DFT results

compound; space group; functional; result
HgMo3Te3; P63/m; a Pourbaix diagram (r²SCAN, with tabulated energies of ions and oxides); "share of its atoms other than O and H that dissolve or leave as gas at pH 0 and 0 V 43 %; volume of the solids with oxygen that it turns into at pH 0 and 0 V, over its own 0.0; driving force to decompose in water at pH 0 and 0 V 0.63 eV per atom"
monoclinic NSCl3; P21/m, no. 11; rev-vdW-DF2; "density 2.05 g/cm³; energy above competing phases 381 meV/atom"
cubic TiVF6; Fm-3m, no. 225; r²SCAN+U; calculated least direct gap 0.81 eV
half-Heusler MgAuSn; F-43m, no. 216; DFT (r2SCAN); net moment 0.00 μB/atom
SiH3Cl; Cmc21; r²SCAN+D4; "density 1.38 g/cm³; energy above competing phases -7 meV/atom"
KCaRhH6; F-43m; hybrid DFT (HSE06); calculated least direct gap 4.46 eV
Ca7La; Im-3m; DFT (r2SCAN); volume 42.1 Å³/atom
monoclinic Fe3V3Mo2O18; P21/m, no. 11; r²SCAN+U; "density 2.68 g/cm³; energy above competing phases 28 meV/atom"
tetragonal Ba3MnAsF5; P4/nmm, no. 129; r²SCAN+U; volume 20.8 Å³/atom
cubic U3BiN; Pm-3m, no. 221; DFT (r2SCAN); energy of formation -0.57 eV/atom
monoclinic LiBiS2; P2/m, no. 10; DFT-PBE; calculated least direct gap 1.58 eV
orthorhombic TiPt; Cmcm, no. 63; DFT-PBE; energy of formation -0.91 eV/atom